Simulation summary

[PBE] AgCuS (Pnma, No. 62), +0.5% uniaxial deformation along [010]: lattice constant a = 8.328 Å, lattice constant b = 4.045 Å, lattice constant c = 6.625 Å, density = 6.057 g/cm³, mean distance to the nearest neighbour = 2.332 Å, shortest distance from Cu to its first shell of neighbours = 2.259 Å; vs expt.: unstrained AgCuS (stromeyerite, Cmcm): density = 6.26 g/cm³
[PBE] GaNaO6Si2 clinopyroxene, +1.5% uniaxial deformation along [100]: lattice constant a = 9.873 Å, lattice constant b = 8.801 Å, lattice constant c = 5.353 Å, density = 3.690 g/cm³, mean distance to the nearest neighbour = 1.743 Å, shortest distance from Na to its first shell of neighbours = 2.409 Å; vs expt.: GaNaO6Si2 (clinopyroxene (beta, low-density form), C2/c): a = 9.544, b = 8.685, c = 5.266 Å (single crystal, 110 K, single-crystal XRD, on the paper's own axes)
[rev-vdW-DF2] WMoTe4 (P-6m2), +0.5% biaxial strain in the (0001) plane: lattice constant a = 3.552 Å, lattice constant c = 14.06 Å, density = 8.541 g/cm³, mean distance to the nearest neighbour = 2.737 Å, shortest distance from Te to its first shell of neighbours = 2.735 Å, longest distance from Te to its first shell of neighbours = 2.740 Å
[PBE] VCo3N (Pm-3m): lattice constant a = 3.750 Å, density = 7.611 g/cm³, mean distance to the nearest neighbour = 2.030 Å, shortest distance from N to its first shell of neighbours = 1.875 Å, longest distance from N to its first shell of neighbours = 1.875 Å